Calculated properties

[OFR2] τ-boride Al3B6Co20: DOS within ~0.4 eV of E_F = 0.956 states/eV per atom, spin polarisation near the Fermi level = -42.90 %, largest local magnetic moment (spin contribution) = 1.181 μB [measured: ordered moment 0.6 μB (for Co, thermomagnetic measurement)]
[r2SCAN+rVV10] Y3NiZn2 [P2/m]: DOS within ~0.4 eV of E_F = 0.622 states/eV per atom
[DFT (PBEsol)] oP10-chromium tetraboride: elastic Debye temperature θ_D = 1336 K
[DFT (PBEsol)] CoSc5 [P-1, No. 2]: volume = 21 Å3/atom
[SevenNet-l3i5 (machine-learned potential)] Sr2Ti2Sb2OF2 [I4/mmm], Sn substituting for Sb, 1 in 8: substitutional energy = 0.8 eV
[rVV10] Sn3ZnZr5 [P63/mcm, No. 193], In(Sn) defect, 1 in 12 (remark: doubtful: it includes the strain energy of another functional's geometry): substitutional energy = 0.7 eV
[DFT (r2SCAN)] Ge2MgO7Sn [C2, No. 5], S(O) defect (site 3 of 4), 4.76% S: calculated widest band gap in the vicinity of the Fermi level = 2.475 eV, calculated energy gap between occupied and unoccupied states = 2.475 eV
[DFT (r2SCAN)] CrRu3(100) slab [Imm2, No. 44], 8.0 Å film (remark: doubtful: a missing or small moment may come from starting with too little spin, or none): E_surf = 3.2 J/m²
[hybrid DFT (HSE06)] Ga12Mg [Im-3, No. 204], neutral H(i) defect, 26-atom cell, Mg-rich (remark: doubtful: it includes the strain energy of another functional's geometry): formation enthalpy = 0.9 eV
[r2SCAN+D3(BJ)] Al2Ga3N8Sc3 [Cmm2, No. 35], neutral V(Ga) defect (site 2 of 2), 32-atom cell, from the pure elements: formation enthalpy = 7.3 eV
[DFT (PBEsol)] Hf4N3 [R3m, No. 160]: cell length a = 3.160 Å, cell parameter along the c axis = 31.38 Å
[SG4] Nb6PdV(100) slab [I4/mmm, No. 139], 4.6 Å film (remark: doubtful: it includes the strain energy of another functional's geometry): E_surf = 2.4 J/m²